Nb2MoCo [P4/mmm] was studied in SevenNet-l3i5 (machine-learned potential), where its cell volume per atom equals 16.1 Å^3/atom. dimagnesium carbide (Mg2C) [Fm-3m] was studied in DFT-PBEsol, where its cell volume per atom equals 13.3 Å^3/atom. Within DFT-PBEsol, NbAu4 [I4/m] is found to have a cell volume per atom of 17.0 Å^3/atom. Cs2ClF [P4/mmm] was studied in SevenNet-l3i5+D3(BJ) (machine-learned potential), where its cell volume per atom equals 35.9 Å^3/atom. Within r2SCAN+SOC, Ir2In3 [P-3m1] is found to have a cell volume per atom of 19.5 Å^3/atom. Rh3Ga [Pm-3m] was studied in DFT (LDA), where its cell volume per atom equals 13.3 Å^3/atom. HfMoO5 [Pm] was studied in SCAN, where its cell volume per atom equals 12.7 Å^3/atom. Within DFT (r2SCAN), NiCu5 [Amm2] is found to have a cell volume per atom of 11.2 Å^3/atom. Within SCAN, rock-salt SrO [Fm-3m] is found to have a cell volume per atom of 17.2 Å^3/atom. Measurements on SrO (Fm-3m) find a volume of 14.99 Å³/atom (diffraction). ordered ZrI0.5Cl0.5Br2 [Amm2] was studied in rev-vdW-DF2, where its cell volume per atom equals 31.3 Å^3/atom. Within mBEEF, HfSe [I41md] is found to have a cell volume per atom of 18.8 Å^3/atom. Within DFT (r2SCAN), PdPt5AlIn [Immm] is found to have a cell volume per atom of 15.4 Å^3/atom. Within DFT (r2SCAN), FeRu3P4 [C2] is found to have a cell volume per atom of 13.1 Å^3/atom. Within PET-MAD-S 1.6 (machine-learned potential), YScPd2 [P4/mmm] is found to have a cell volume per atom of 19.7 Å^3/atom. Within MACE-MPA-0 (machine-learned potential), MgYScPd3 [I4/mmm] is found to have a cell volume per atom of 18.8 Å^3/atom. NbPo2H [R3m] was studied in HSE06+D3, where its cell volume per atom equals 21.3 Å^3/atom.